Sr$_{2}$ZnSn$_{2}$OS$_{6}$ (space group No. 113); r2SCAN; E$_{f}$ -1.42 eV/atom
Mg$_{2}$Cu (space group No. 70); RPBE; cell length a 5.341 Å; b-axis lattice constant 9.158 Å; c lattice constant 18.545 Å [experiment: a = 5.284, b = 9.07, c = 18.25 Å (diffraction, on the paper's own axes)]
eulytite (Bi$_{4}$Si$_{3}$O$_{12}$); BEEF-vdW; calculated band gap E$_{g}$ 3.98 eV [experiment: optical gap = 4.35 eV (single crystal, transmission cut-off wavelength)]
LiF (space group Fm-3m); HSE06+D3; ω$_{TO}$(Γ) 337 1/cm [experiment: zone-centre TO phonon = 308 cm⁻¹ (rock-salt)]
AgVO$_{2}$(IO$_{3}$)$_{2}$ (space group No. 56); PBE; V/N 15.1 Å^3/atom
SbAs (space group No. 160); rev-vdW-DF2; V/N 26.3 Å^3/atom [experiment: SbAs (R-3m): volume = 25.35 Å³/atom (diffraction)]
siderite (FeCO3) (space group R-3c); vdW-DF3-opt2 (remark: in its own antiferromagnetic order); net magnetic moment μ 0.00 μB per atom
CuSe$_{3}$Br (space group No. 53); HSE06; V/N 27.0 Å^3/atom [experiment: volume = 24.80 Å³/atom (diffraction)]
C54 TiSi$_{2}$ (space group No. 70); vdW-DF3-opt2; elastic stiffness c33 402 GPa; elastic stiffness c44 72.5 GPa; elastic stiffness c66 116 GPa
Sr$_{4}$V$_{2}$O$_{4}$(Se$_{2}$O$_{5}$)(SeO$_{3}$)$_{4}$ (space group No. 43); revPBE (remark: it relaxed far from the starting structure); calculated band gap E$_{g}$ 2.65 eV [experiment: band gap = 2.66 eV (powder, UV-vis diffuse reflectance)]
h-HoMnO$_{3}$; r2SCAN0 (remark: 4f levels left out); calculated direct band gap 3.79 eV [experiment: optical gap = 1.35 eV (powder, absorption edge)]
pyrite-type PtSb$_{2}$ (space group No. 205); r2SCANh; elastic stiffness c33 261 GPa; elastic stiffness c44 62.3 GPa; elastic stiffness c66 62.3 GPa [experiment: C44 = 59 GPa (pyrite, single crystal, 298 K, ultrasonic pulse-echo)]